Simulation summary

| Crystal | Symmetry | Theory | Remark | Volume [Å³/atom] | experiment |
|---|---|---|---|---|---|
| Cd₂ZnS₃ | #186 | DFT-PBEsol | - | 23 | - |
| Fe2Pt2Ni5 | C2/m | MACE-MPA-0 (machine-learned potential) | - | 12 | - |
| La₂Lu₂Co₂Sn₅ | #8 | DFT-HSE06 | - | 24 | - |
| Ni3GeSe4 | I-42m | DFT-PBEsol | - | 19 | - |
| Hf4In2BN | P-3m1 | DFT-r2SCAN | - | 18 | - |
| InGeTe₃ | #148 | MACE-MPA-0+D3(BJ) (machine-learned potential) | - | 30 | - |
| Ti₇Fe₄Co₂ | #12 | EAM (force field) | - | 14 | - |
| Fe₆NiPtB₈ | #5 | PET-OMat-S (machine-learned potential) | - | 8 | - |
| V₄W₃ | #12 | PET-MAD-S 1.6 (machine-learned potential) | - | 15 | - |
| Nb2MnSi2 | P4/mbm | MACE-MPA-0 (machine-learned potential) | not the ground state | 15 | - |
| MgWRh2 | P4/mmm | DFT-PBEsol | - | 15 | - |
| Au₃Al₂ | #62 | DFT-r2SCAN | - | 18 | - |
| cubic potassium hexabromoiridate | - | DFT-r2SCAN | - | 30 | - |
| Sc₄TaP₄N | #71 | MACE-MPA-0 (machine-learned potential) | - | 16 | - |
| YTlSeTe | #187 | DFT-HSE06 | - | 32 | - |
| MgZnO2 | P4/nmm | SevenNet-0 (machine-learned potential) | - | 10 | - |
| ordered Ta₃Te₁.₅S₀.₅ | #38 | rev-vdW-DF2 | - | 22 | - |
| aluminum orthoniobate (AlNbO₄) | #15 | DFT-HSE06 | - | 9 | - |
| Y3Sc2InN6 | C2/m | PET-OMat-S (machine-learned potential) | - | 13 | - |
| Ba₅SrS₅O | #8 | DFT-HSE06 | - | 30 | - |
| ReFe | #51 | DFT-PBEsol | - | 12 | - |
| CaAg₂Ge₂ | #139 | DFT-PBEsol | - | 20 | volume = 20.49 Å³/atom (diffraction) |
| MgCuP | #186 | PET-MAD-S 1.6 (machine-learned potential) | - | 15 | - |
| lonsdaleite (C) | P63/mmc | GFN1-xTB (tight binding) | - | 6 | volume = 5.56 Å³/atom (diffraction) |